{"formula": "orthorhombic Al₅Ti₃", "sg": "Pmmm, orthorhombic", "case": "+2% [100] uniaxial strain", "xc": "PBEsol", "volume per atom [Å^3/atom]": 15.8}
{"formula": "rhombohedral CuAgCl₂", "sg": "R-3m, rhombohedral", "xc": "PET-OMat-S (machine-learned potential)", "volume per atom [Å^3/atom]": 19.1}
{"formula": "trigonal AlGaAsSb", "sg": "P3m1, trigonal", "case": "+1% (0001) biaxial strain", "xc": "PBE+D4", "volume per atom [Å^3/atom]": 26.0}
{"formula": "B11 AgTi", "sg": "P4/nmm, tetragonal", "case": "-0.8% (110) biaxial strain", "xc": "PBE", "volume per atom [Å^3/atom]": 17.5, "lab value": "unstrained AgTi (P4/mmm): volume = 17.17 Å³/atom (diffraction)"}
{"formula": "RuCoNiSi6", "sg": "Imm2", "xc": "r2SCAN", "volume per atom [Å^3/atom]": 13.4}
{"formula": "L12 NiPt₃", "sg": "Pm-3m, cubic", "xc": "r2SCAN", "remark": "not the ground state", "volume per atom [Å^3/atom]": 14.3}
{"formula": "Pb2PdO3", "sg": "Immm", "xc": "LDA", "volume per atom [Å^3/atom]": 15.0}
{"formula": "trigonal ZnHgSe₂", "sg": "P3m1, trigonal", "xc": "Stillinger-Weber (force field)", "volume per atom [Å^3/atom]": 25.3}